Computed values

Compound & Symmetry & Case & Theory & Remark & Result & expt. \\
\hline
Bi4O4TeS & Cmmm & - & HSE06 & - & calculated bandgap energy 0.86 eV & - \\
V-phase Sc2AlSi2 & - & (100) face, 19.6 Å film & r2SCAN+rVV10 & - & electronic DOS in a window of about ±0.2 eV centered on the Fermi energy 0.427 states/eV per atom & - \\
Nb2Fe & I4/mmm & (100) face, 7.8 Å film & r2SCAN+rVV10 & - & electronic DOS in a window of about ±0.2 eV centered on the Fermi energy 0.982 states/eV per atom; spin polarization near the Fermi level 8.94 %; highest spin magnetic moment among all atomic sites 2.886 Bohr magnetons & - \\
Li4NpO5 & I4/m & neutral Li_i defect, 30-atom cell, from the pure elements & PBEsol & - & formation energy -0.51 eV & - \\
AgSeF5 & Cc & Cl_F defect (site 5 of 5), 5% Cl & PBEsol & - & unit-cell parameter a 9.048 Å; b lattice parameter 7.112 Å; c lattice constant 8.425 Å; ΔV_atom/V_atom 11.20 % & - \\
Ga2AlP3 & Pm & neutral Va_Ga defect (site 4 of 4), 24-atom cell, from the pure elements & HSE06 & doubtful: it includes the strain energy of another functional's geometry & formation energy 5.17 eV & - \\
B2 VRu & Pm-3m & W_V defect, 1 in 16 & HSE06 & - & electronic DOS in a window of about ±0.4 eV centered on the Fermi energy 0.857 states/eV per atom & - \\
Ti2MoBi & P4/mmm & Ta_Ti defect, 1 in 16 & PBEsol & - & unit-cell parameter a 3.440 Å; c lattice constant 5.983 Å; average distance from the dopant site to its 14 nearest neighbors 3.052 Å; ΔV_atom/V_atom 0.416 % & - \\
KSrRhH6 & F-43m & - & MS2 & - & calculated width of the largest electronic gap close to E_F 3.559 eV; calculated E_LUMO − E_HOMO 3.559 eV & - \\
La7Ir2Te2 & Imm2 & neutral Te-on-Ir antisite, 33-atom cell & r2SCAN & - & electronic DOS in a window of about ±0.4 eV centered on the Fermi energy 0.976 states/eV per atom & - \\
orthorhombic perovskite YScO3 & - & (001) face, 10.8 Å film & r2SCAN & - & EA 1.77 eV & - \\
TaRuSi & P21/m & (010) face, 5.6 Å film & HSE06 & - & calculated bandgap energy 0.00 eV & bulk TaRuSi (Ima2): band gap = 0 eV (a metal, no gap) \\
Cd5SSe2Te2 & Cm & - & Stillinger-Weber (force field) & - & G_VRH 26.44 GPa; modulus of elasticity (Hill average) 67.28 GPa; Poisson's ratio (Hill) 0.272; longitudinal sound velocity v_l (polycrystalline) 3.858 km/s; polycrystalline shear wave velocity 2.158 km/s; Debye temperature from elastic constants 231.5 K & - \\
Pt2CuAl & P4/mmm & Fe_Al defect, 1 in 8 & r2SCAN+rVV10 & - & electronic DOS in a window of about ±0.4 eV centered on the Fermi energy 0.253 states/eV per atom; spin polarization near the Fermi level -16.60 %; total spin magnetic moment of the cell 4.412 Bohr magnetons; highest spin magnetic moment among all atomic sites 3.549 Bohr magnetons & - \\
WCrB & Immm & (100) surface, 9.1 Å film & PBEsol & - & E_surf 4.33 J/m2 & - \\
wurtzite GaAs & P63mc & Ni_Ga defect, 1 in 18 & LDA & doubtful: it includes the strain energy of another functional's geometry & ΔE_sub 1.47 eV & - \\
MgPb2Se3 & P-3m1 & - & HSE06 & - & calculated width of the largest electronic gap close to E_F 0.644 eV; calculated E_LUMO − E_HOMO 0.644 eV & - \\
Ba2Au3Zn4Sn & C222 & neutral Sn_Au defect (4-fold site), 30-atom cell & optPBE-vdW & - & electronic DOS in a window of about ±0.4 eV centered on the Fermi energy 0.481 states/eV per atom & - \\
Hf2Te3 & P21/m & - & r2SCAN & doubtful & electronic DOS in a window of about ±0.2 eV centered on the Fermi energy 0.242 states/eV per atom & - \\
Ti5Si2Bi & Fmmm & As_Si defect, 1 in 8 & r2SCAN & - & ΔE_sub -0.52 eV & - \\
La4AsPTe2 & Pmm2 & - & PET-OMAD-S (machine-learned potential) & - & K_0 62 GPa & - \\
Si2CGe & Fmm2 & (100) face, 5.2 Å film & PET-OMat-S (machine-learned potential) & - & E_surf 1.10 J/m2 & - \\
Zr2Ni2Sn & P42/mnm & neutral Sn vacancy, 40-atom cell & vdW-DF3-opt1 & - & electronic DOS in a window of about ±0.4 eV centered on the Fermi energy 0.670 states/eV per atom & - \\
Ta4CoAl & P4/mcc & neutral O_i defect, 24-atom cell & PBEsol & - & electronic DOS in a window of about ±0.4 eV centered on the Fermi energy 0.801 states/eV per atom & - \\
Au7CdAg2 & C2/m & - & r2SCAN & - & mass density 16.01 g/cc; mean NN distance 2.897 Å; average distance between Ag and its 12 nearest neighbours 2.918 Å; average distance between Cd and its 12 nearest neighbours 2.934 Å & - \\
MgHg2S3 & Cmc21 & (100) surface, 12.3 Å film & N12 & - & IP 5.89 eV & - \\
Cs2LiFeCl6 & Fm-3m & - & PBEsol & not the ground state & G_VRH 13.53 GPa; modulus of elasticity (Hill average) 34.42 GPa; stiffness matrix element C11 37.34 GPa; stiffness matrix element C12 18.99 GPa; stiffness matrix element C44 17.56 GPa; highest spin magnetic moment among all atomic sites 3.892 Bohr magnetons & - \\
Ca2BiSbO6 & R-3 & W_Sb defect, 1 in 4 & PBEsol & - & ΔE_sub -1.68 eV & - \\
NiSnSb & Pmn21 & Co_Ni defect, 1 in 8 & HSE06 & - & electronic DOS in a window of about ±0.4 eV centered on the Fermi energy 0.276 states/eV per atom & - \\
B2S2O9 & - & neutral Va_B defect in a sheet, 52-atom cell & r2SCAN & doubtful & EA 9.18 eV & - \\
Sr2SnO4 & P42/ncm & Se_O defect (site 1 of 3), 1 in 16 & MACE-MPA-0 (machine-learned potential) & - & ΔE_sub 4.86 eV & - \\
2H-TaSe2 & P63/mmc & Sb substituting for Se, 1 in 16 & r2SCAN+D3(BJ) & doubtful: the cells may differ in a second way, such as a distortion that only some of them made, so their differences needn't come from the stated change & electronic DOS in a window of about ±0.4 eV centered on the Fermi energy 0.616 states/eV per atom & - \\